Sc2YN3 (P-3m1) by PBEsol → crystallographic density D_x 5.008 g/cm^3, average distance from each atom to its closest neighbor 2.287 Å, lattice parameter a 3.256 Å, unit-cell edge length c 7.975 Å, mean Y-site bond distance (CN = 6) 2.366 Å
CuMn2BiTe4 (Cm), +1.5% biaxial strain in the (010) plane by PBE → magnetization M 1.24 μ_B/atom
zinc-blende InP (F-43m) by GW (G₀W₀@PBE) → calculated band-gap energy 1.04 eV [expt.: band gap 1.35 eV (sphalerite, at Γ)]
In3Al2P5 (I-4m2) by HSE06 → calculated band-gap energy 2.07 eV [expt.: In3Al2P5 (alloy, P63mc): band gap 2.23 eV (nanostructure, 300 K, photoluminescence)]
BiSb₅Te₉, ultrathin sheet, uniaxial strain of +2% in the sheet plane, transverse to the shortest primitive vector, no Poisson relaxation by PET-OMat-S+D3(BJ) (machine-learned potential) → energy difference ΔE with respect to the unstrained lattice 2.087 meV/atom, σ_2D (uniaxial, tensile positive) 1.011 N/m
Na₄SSe (P4/mmm), (001) in-plane biaxial strain of +1% by PBEsol → conduction-band effective mass 0.25 m_e
ZrAs2 (Pnma) by PBE → density of states within about 0.4 eV of the Fermi energy 0.190 states/eV per atom
A-La₂O₃, -3% biaxial strain parallel to (0001), zero out-of-plane strain by PBEsol → average distance from each atom to its closest neighbor 2.360 Å, shortest La–neighbor distance in the first coordination shell 2.292 Å, distance from lanthanum to the furthest atom in its first coordination sphere 2.633 Å